First-principles data

| compound | symmetry | method | V/N [Å³ per atom] | experimental value |
|---|---|---|---|---|
| tetragonal Sc$_{2}$ZnIn | P4/mmm, No. 123 | HSE06 | 20.5 | - |
| Mn | R-3m | MEAM (force field) | 12.5 | Mn (I-43m): volume 12.20 Å³/atom (diffraction) |
| tetragonal Y$_{3}$NiAg$_{2}$ | P4/mmm, No. 123 | HSE06 | 22.6 | - |
| A15 iron | - | PBEsol | 10.9 | Fe (Im-3m): volume 11.73 Å³/atom (diffraction) |
| SiGeS4 | I41/a | rVV10 | 22.0 | - |
| Zr3TiBi2As2 | P3m1 | LDA | 21.2 | - |
| monoclinic Mg$_{2}$ZrSO$_{3}$ | Cm, No. 8 | r²SCAN | 14.9 | - |
| monoclinic BaSrSb$_{2}$As$_{2}$ | Pm, No. 6 | r²SCAN | 31.0 | - |
| TaV3 | Fm-3m | OFR2 | 14.3 | - |
| tetragonal Sc$_{4}$Zr$_{2}$Cr$_{2}$ON | I4/mmm, No. 139 | PET-OMat-S (machine-learned potential) | 17.8 | - |
| Ca2ZnPtN | P4/mmm | r²SCAN | 18.1 | - |
| rhombohedral Mg$_{3}$Hg$_{2}$SSe$_{4}$ | R3m, No. 160 | PET-OMAD-S (machine-learned potential) | 26.5 | - |